How well do first-principles methods describe Ag4CdGe2S7 (Cc)?

Volume. Calculations give 22.66 Å³/atom with r2SCANh, 22.66 Å³/atom with DFT-r2SCAN, 22.2 Å³/atom with r2SCAN+rVV10 and 23.02 Å³/atom with DFT-HSE06. In the lab it is 22.37 Å³/atom (diffraction).